Computed values

With PET-MAD-S 1.6 (machine-learned potential), we obtain for half-Heusler TiPtGe (under biaxial strain of -0.5% in the (111) plane) an E_strain of 0.692 meV per atom and a ⟨σ_∥⟩ (tension positive) of -1.367 GPa.
With LDA, we obtain for CuZr in Pm-3m (+0.5% uniaxial strain along [110]) a volume of 16.1 Å3/atom.
With r2SCAN, we obtain for tetragonal BaSrNb₂O₆ in P4/mmm, no. 123 (under 10 GPa pressure) a ΔV/V of -4.706 %.
With PBEsol, we obtain for tetragonal Cu₂S in P4₃2₁2, no. 96 (uniaxial strain ε = -0.5% along [110]) a CBM effective mass of 0.29 m_0.
With LDA, we obtain for monoclinic ordered GeS₀.₂Te₀.₈ in Cm, no. 8 (under biaxial strain of +2.4% in the (001) plane) a calculated band-gap energy of 0.28 eV.
Calculations on rhombohedral YSc₂Ga₂N₅ in R3̄m, no. 166 with r2SCAN yield a CBM effective mass of 0.43 m_0.
With PBE, we obtain for MoFe in P4/mmm a volume of 13.6 Å3/atom.
With PBEsol, we obtain for PtAgCu4 in Pm a volume of 12.9 Å3/atom.
Calculations on MgZnSe2 in R3m (at 4.5 GPa) with r2SCAN yield a volume of 22.8 Å3/atom.
With PBE, we obtain for hexagonal CoPd in P6̄m2, no. 187 a density of states within about 0.2 eV of the Fermi energy of 1.070 states/eV per atom, an average v_F of 3.226 10⁵ m/s, a degree of spin polarisation around E_F of -74.85 % and a largest on-site spin moment of 1.921 Bohr magnetons. Measurements on CoPd (alloy, Fm-3m) find an ordered moment of 2 μB (for Co, neutron diffuse scattering).
With PBEsol, we obtain for rock-salt MgS in Fm-3m (at 2.5 GPa) a calculated smallest direct gap of 3.952 eV.
Calculations on trigonal Cu₂GaAlO₄ in P3̄m1, no. 164 with WC yield a CBM effective mass of 0.52 m_0.